Calculations on CsAg2F7 (Cmce) with DFT (r2SCAN) yield an energy of formation of -1.5 eV per atom.
With DFT (r2SCAN), we obtain for Ca₇NbSi₂N₉ (P2₁/m, #11) an energy of formation of -1.4 eV per atom.
Calculations on La₂CoCu₃Si₄ (P4₂/nnm, #134) with DFT (r2SCAN) yield an energy of formation of -0.6 eV per atom.
Calculations on hexagonal NiSe with DFT-PBE yield an energy of formation of -0.2 eV per atom. In experiments on NiSe (phase not stated), the formation enthalpy is -74.9 kJ/mol (298 K).
Calculations on Mo₃Be₈Al (R3m, #160) with DFT (r2SCAN) yield an energy of formation of -0.2 eV per atom.
With DFT (r2SCAN), we obtain for Sc₂Fe₃Si (P6₃/mmc, #194) an energy of formation of -0.4 eV per atom.
With HSE06+D3, we obtain for AgGaGeTe4 (I-4) an energy of formation of -0.2 eV per atom.
With DFT (r2SCAN), we obtain for AlTaO₄ (Cmmm, #65) an energy of formation of -3.2 eV per atom.
Calculations on Nb₃Sb₂Te₅ (I4̄3m, #217) with r2SCAN+rVV10 yield an energy of formation of -0.5 eV per atom.
Calculations on AgNi4O5 (R-3m) with DFT (r2SCAN) yield an energy of formation of -1.0 eV per atom.
Calculations on Li₅Sc₂Cu₅Al₃ (P3m1, #156) with DFT-PBE yield an energy of formation of -0.3 eV per atom.
With r2SCAN+rVV10, we obtain for NaBe₄P₃ (P4/mmm, #123) an energy of formation of -0.4 eV per atom.
Calculations on ThZnAs2 (P3m1) with DFT (r2SCAN) yield an energy of formation of -0.9 eV per atom.
With DFT (r2SCAN), we obtain for Lu2BiO2 (I4/mmm) an energy of formation of -2.9 eV per atom.
Calculations on Pb₂SiO₃Cl₂ (I4/m, #87) with r2SCAN+rVV10 yield an energy of formation of -2.0 eV per atom.
With DFT (r2SCAN), we obtain for GdPdPt4 (F-43m) an energy of formation of -0.7 eV per atom.
Calculations on U₄BN₄ (Cmcm, #63) with DFT (r2SCAN) yield an energy of formation of -1.4 eV per atom.
With DFT (r2SCAN), we obtain for MnFeN₂ (P4̄m2, #115) an energy of formation of -0.3 eV per atom.
With DFT (r2SCAN), we obtain for KLa(O₂)₂ (I4̄2d, #122) an energy of formation of -1.9 eV per atom.
With r2SCAN+U, we obtain for U₈O₁₉ (P6₃/mcm, #193) an energy of formation of -3.5 eV per atom.
With DFT-PBE, we obtain for CaNiF₅ (C2/c, #15) an energy of formation of -2.6 eV per atom.
With DFT (r2SCAN), we obtain for Fe₈Co₇Cu (Pm3̄m, #221) an energy of formation of -0.2 eV per atom.
With r2SCAN+rVV10, we obtain for BiTeCl (P4/nmm) an energy of formation of -0.6 eV per atom. Experimentally, BiTeCl (P63mc) has a formation enthalpy of -165.2 kJ/mol (298 K, from decomposition vapour pressure data).
With DFT-PBE, we obtain for TbS (Fm-3m) an energy of formation of -2.0 eV per atom.